{"compound": "CaLiN", "space_group": "P4₂/mmc", "method": "PBEsol+D3(BJ)", "ΔHf [eV atom⁻¹]": -0.83, "measured": "CaLiN (Pnma): formation enthalpy -217 kJ/mol, or -0.749 eV/atom (powder, high-temperature oxide melt drop solution calorimetry)"}
{"compound": "ordered Ta₀.₅Nb₀.₅W", "space_group": "Fm3̄m", "method": "LDA", "ΔHf [eV atom⁻¹]": -0.08}
{"compound": "Ag₂InSr", "space_group": "F4̄3m", "method": "vdW-DF3-opt2", "ΔHf [eV atom⁻¹]": -0.16}
{"compound": "TaMoC2", "space_group": "P-6", "method": "r2SCAN", "ΔHf [eV atom⁻¹]": -0.06}
{"compound": "OSb₂Sr₄", "space_group": "I4mm", "method": "WC", "remark": "doubtful: it includes the strain energy of another functional's geometry", "ΔHf [eV atom⁻¹]": -1.64}
{"compound": "As₂KTa", "space_group": "I4̄2d", "method": "LAK", "ΔHf [eV atom⁻¹]": -0.33}
{"compound": "ordered Ba₂MgSb₁.₅As₀.₅", "space_group": "Cm", "method": "LAK", "remark": "doubtful: it includes the strain energy of another functional's geometry", "ΔHf [eV atom⁻¹]": -1.04}
{"compound": "PSeSn", "space_group": "Immm", "method": "PBEsol", "ΔHf [eV atom⁻¹]": 0.03}
{"compound": "Ge₄MnSSe₄", "space_group": "R3m", "method": "LDA", "remark": "not the ground state; doubtful: it includes the strain energy of another functional's geometry", "ΔHf [eV atom⁻¹]": -0.21}
{"compound": "AgCeGe", "space_group": "P6₃mc", "method": "rev-vdW-DF2", "ΔHf [eV atom⁻¹]": -0.50}
{"compound": "MoTa", "space_group": "Fd3̄m", "method": "r2SCAN", "ΔHf [eV atom⁻¹]": -0.09}
{"compound": "CaF2", "space_group": "Fm-3m", "system": "started as fluorite", "method": "MS-PBEl", "ΔHf [eV atom⁻¹]": -3.85, "measured": "formation enthalpy -1215 kJ/mol (fluorite, 298.15 K)"}